First-principles data

With PBEsol, we obtain for Ti2PtNiSi2 (space group P21/m) an atomic volume of 13.7 Å³ per atom. Calculations on stannite-type Cu2FeGeS4 (uniaxial strain ∥ [001]: -1.6%) with PBE (remark: not the ground state) yield an atomic volume of 18.7 Å³ per atom. Measurements on unstrained Cu2FeGeS4 (I-42m) find a volume of 18.63 Å³/atom (diffraction). With revPBE, we obtain for InAuO (space group Cmme) an atomic volume of 22.3 Å³ per atom. Calculations on ordered Mg0.5Zn0.5O (space group P3m1) with PBE yield an atomic volume of 12.3 Å³ per atom. Calculations on TaW3S7Se (space group P3m1) with rev-vdW-DF2 yield an atomic volume of 18.8 Å³ per atom. Calculations on Sr2TiSnO6 (space group P4/mmm) with MACE-MPA-0 (machine-learned potential) yield an atomic volume of 13.0 Å³ per atom. With LDA, we obtain for FeTi2S4 (space group C2/m) ((001)-plane biaxial strain: +2%) an atomic volume of 14.7 Å³ per atom. With PBE, we obtain for HfTi2 (space group C2/m) an atomic volume of 19.1 Å³ per atom.